With PBE+D3(BJ), we obtain for AuSbPF (space group P3m1) a density of states within about 0.2 eV of the Fermi energy of 0.310 states/eV per atom.

Calculations on TiTaRu₂ (space group P2/m) (using the TiTaAl₂ cell parameters) with PBEsol yield a density of states within about 0.2 eV of the Fermi energy of 1.137 states/eV per atom and a Fermi-surface average of v_F of 3.008 10⁵ m/s.

Calculations on FeCoPdMn (space group Pmmm) with vdW-DF-cx yield a density of states within about 0.2 eV of the Fermi energy of 0.874 states/eV per atom, a Fermi-surface average of v_F of 3.099 10⁵ m/s, a spin polarization P close to the Fermi level of -55.59 % and a highest spin moment of any atom of 3.421 μ_B.

Calculations on Pb₇C (space group Amm2) with PBE+SOC yield a density of states within about 0.2 eV of the Fermi energy of 0.507 states/eV per atom.

Calculations on ordered Hf₀.₅Zr₀.₅NbN₂ (space group Pmm2) with r2SCAN yield a density of states within about 0.2 eV of the Fermi energy of 0.416 states/eV per atom.

With RPBE, we obtain for SnGe (space group Fmmm) a density of states within about 0.2 eV of the Fermi energy of 0.398 states/eV per atom.

With PBEsol, we obtain for Ni₃Sn₂Sb₂ (space group C2/m) (+1% (001) biaxial strain) a density of states within about 0.2 eV of the Fermi energy of 0.456 states/eV per atom.

Calculations on ordered Ta₀.₅Nb₀.₅P (space group P-6m2) with PBE+rVV10L yield a density of states within about 0.2 eV of the Fermi energy of 0.172 states/eV per atom and a Fermi-surface average of v_F of 3.696 10⁵ m/s.

Calculations on ZrTaNb2N4 (space group R-3m) with r2SCAN+rVV10 yield a density of states within about 0.2 eV of the Fermi energy of 0.377 states/eV per atom.

Calculations on β-MnO₂ (space group P4₂/mnm) with PBE yield a density of states within about 0.2 eV of the Fermi energy of 0.207 states/eV per atom and a highest spin moment of any atom of 2.455 μ_B. In experiments on it, the ordered moment is 2.34 μB (rutile, for Mn, neutron scattering).

Calculations on K₂TaBiO₆ (space group P4/mmm) with PBE (remark: doubtful) yield a density of states within about 0.2 eV of the Fermi energy of 0.207 states/eV per atom.

Calculations on Ba₂TaZrO₆ (space group P4/mmm) with r2SCAN yield a density of states within about 0.2 eV of the Fermi energy of 0.195 states/eV per atom.

With PBE, we obtain for ordered In₀.₅Ga₀.₅P₀.₅Sb₀.₅ (space group P3m1) (-0.8% (0001) biaxial strain) a density of states within about 0.2 eV of the Fermi energy of 0.182 states/eV per atom, a Fermi-surface average of v_F of 3.463 10⁵ m/s, an energy relative to the unstrained structure of 1.180 meV atom⁻¹ and a mean in-plane stress σ_∥ (positive = tensile) of -0.749 GPa.

Calculations on Li2Ag4PtNi (space group R-3m) with r2SCAN+rVV10 yield a density of states within about 0.2 eV of the Fermi energy of 0.339 states/eV per atom.

Calculations on CuInO₂ (space group P4mm) (pressurized to 3 GPa) with PBEsol yield a density of states within about 0.2 eV of the Fermi energy of 0.308 states/eV per atom and a Fermi-surface average of v_F of 5.490 10⁵ m/s.

Calculations on ordered W₀.₅Mo₀.₅N (space group P3m1) with WC yield a density of states within about 0.2 eV of the Fermi energy of 0.644 states/eV per atom.

With PBE, we obtain for Ni₂CoPd (space group P-6m2) (remark: doubtful) a density of states within about 0.2 eV of the Fermi energy of 1.290 states/eV per atom.

With PBE, we obtain for ordered Zr₀.₄Ti₀.₆N (space group Immm) a density of states within about 0.2 eV of the Fermi energy of 0.388 states/eV per atom.

Calculations on ZrWTe₄ (space group P2/m) with revPBE yield a density of states within about 0.2 eV of the Fermi energy of 0.650 states/eV per atom.

With PBEsol, we obtain for Pt₆TiSi₂ (space group P-62m) a density of states within about 0.2 eV of the Fermi energy of 0.257 states/eV per atom.

Calculations on HfV₂O₆ (space group C222) (ferromagnetically ordered) with PBE yield a density of states within about 0.2 eV of the Fermi energy of 0.238 states/eV per atom, a spin polarization P close to the Fermi level of 96.94 % and a highest spin moment of any atom of 0.941 μ_B.

Calculations on ZnGePAs (space group R3m) with PBE yield a density of states within about 0.2 eV of the Fermi energy of 0.226 states/eV per atom and a Fermi-surface average of v_F of 4.320 10⁵ m/s.

Calculations on PtNiSn₂ (space group P-3m1) with PBEsol+SOC yield a density of states within about 0.2 eV of the Fermi energy of 0.462 states/eV per atom and a Fermi-surface average of v_F of 7.767 10⁵ m/s.

Calculations on IrPt₃Ge₂Si₂ (space group Pm) with r2SCAN yield a density of states within about 0.2 eV of the Fermi energy of 0.241 states/eV per atom.